Calculated properties

Mo2SSe3 (space group P3m1), point defect Bi_Mo (next to 6 Se), on 1 of 8 sublattice sites
functional: PBE+D3(BJ)
lattice parameter a: 3.302 angstrom
cell parameter along the c axis: 12.67 angstrom
average distance from the impurity site to the 6 nearest atoms: 2.800 angstrom
change in cell volume per atom: 4.488 %

1T-TiSe2 (space group P-3m1), As substituting for Se, 12.5% As
functional: r2SCAN+D3(BJ)
lattice parameter a: 3.530 angstrom
cell parameter along the c axis: 5.913 angstrom
average distance from the impurity site to the 3 nearest atoms: 2.542 angstrom
change in cell volume per atom: -2.259 %

C11b CuHf2
functional: LDA
lattice parameter a: 3.111 angstrom
cell parameter along the c axis: 10.86 angstrom
calculated density: 13.29 g/cm3
average nearest-neighbour interatomic distance: 2.772 angstrom
closest atom–atom distance: 2.772 angstrom
experiment: a = 3.17, c = 11.133 Å (X-ray powder diffraction)

CdMgSSe (space group P3m1)
functional: r²SCAN
lattice parameter a: 4.192 angstrom
cell parameter along the c axis: 6.771 angstrom
calculated density: 3.993 g/cm3
average nearest-neighbour interatomic distance: 2.502 angstrom
closest atom–atom distance: 2.445 angstrom

Al4CuRu (space group R-3m)
functional: LDA
lattice parameter a: 4.046 angstrom
cell parameter along the c axis: 20.12 angstrom
calculated density: 4.758 g/cm3
average nearest-neighbour interatomic distance: 2.480 angstrom
closest atom–atom distance: 2.479 angstrom

MoZrLi2O6 (space group R3)
functional: GGA-PBE
lattice parameter a: 5.222 angstrom
cell parameter along the c axis: 14.03 angstrom

MnFe2 (space group Fmmm)
functional: GGA-PBEsol
lattice parameter a: 2.760 angstrom
b-axis lattice constant: 3.911 angstrom
cell parameter along the c axis: 11.89 angstrom
calculated density: 8.619 g/cm3
average nearest-neighbour interatomic distance: 2.394 angstrom
closest atom–atom distance: 2.394 angstrom

Nb2SrBaO6 (space group Fm-3m), point defect Y_Sr, on 1 of 4 sublattice sites
functional: GGA-PBE
lattice parameter a: 8.202 angstrom
average distance from the impurity site to the 12 nearest atoms: 2.852 angstrom
change in cell volume per atom: 0.323 %